How well do first-principles methods describe C4H20B6N2O14 (P-1)?

Volume. Calculations give 7.97 Å³/atom with r²SCAN+rVV10. Experiment gives 8.29 Å³/atom (120 K, diffraction).